Calculated properties

| Formula | Space group | System | Theory | Remark | Result | experiment |
|---|---|---|---|---|---|---|
| δ-Al3Ni2 | - | Bi atom occupying a Ni lattice site, 1 in 12 | AM05 | - | density of states N(E) averaged over approximately E_F ± 0.4 eV 0.241 states/eV per atom | - |
| tetragonal Zr2ScFe2Cu | I4mm | - | LDA | doubtful: it includes the strain energy of another functional's geometry | formation energy per atom -0.20 eV per atom | - |
| (10-10)-oriented hexagonal Ca2RhZn3 surface | P63/mmc | 9.2 Å film | LDA | - | work function Φ 1.76 eV | - |
| orthorhombic ScHfNi | Pnma | - | PET-OMat-S (machine-learned potential) | - | volume per atom 18.7 Å^3/atom | - |
| Au4Si | - | (110) film, about 8 Å thick, with Cu for the outermost Au | HISS+SOC | - | CBM depth below vacuum 4.67 eV | - |
| orthorhombic BaZnCl4 | Pbcn | neutral Cl monovacancy (site 1 of 2), 24-atom cell | r2SCAN | - | average outward breathing displacement of the defect's nearest neighbours -0.397 angstrom; maximum host-atom displacement Δr_max 0.399 angstrom | - |
| (100)-oriented tetragonal Ba2Sr2P2O surface | I4/mmm | 4.8 Å film | SG4 | - | ionization energy 2.18 eV | - |
| orthorhombic CuNiIrS4 | Imma | Co atom occupying a Ni lattice site, 1 in 4 | vdW-DF | - | substitutional energy -0.20 eV | - |
| rhombohedral GeRhTe3 | R-3 | two-dimensional structure, 1 layer | r2SCAN+D3(BJ) | - | formation energy per atom -0.21 eV per atom | - |
| PtPdIn | C2/m | (010) surface, 8.2 Å film | PBEsol | - | specific surface energy 1.55 J m-2 | - |
| Nb6PtB7 | P1 | close pair | r2SCAN+SOC | - | density of states N(E) averaged over approximately E_F ± 0.4 eV 0.314 states/eV per atom | - |
| rhombohedral ScZr3Ru4 | R-3m | Nb atom occupying a Sc lattice site, 1 in 4 | optB88-vdW | - | density of states N(E) averaged over approximately E_F ± 0.4 eV 0.342 states/eV per atom | - |
| monoclinic CoAsO4 | C2/m | - | LDA | doubtful | directionally averaged hole effective mass (harmonic mean) 4.343 m_e | - |
| (110)-oriented cubic TiNb2Mo surface | Fm-3m | 4.5 Å film | LDA | - | density of states N(E) averaged over approximately E_F ± 0.2 eV 1.442 states/eV per atom | - |
| GaTaO4 | I41md | neutral O vacancy (next to 2 Ga and 1 Ta), 48-atom cell | RS-DDH | - | theoretical max. energy gap near E_F 3.318 eV; theoretical highest occupied to lowest unoccupied eigenvalue gap 3.318 eV | undoped GaTaO4 (P2/c): band gap = 4.61 eV (powder, diffuse reflectance) |
| (110)-oriented monoclinic Pd2Au2Cu surface | C2/m | 7.1 Å film | PBEsol | - | theoretical band gap 0.00 eV | - |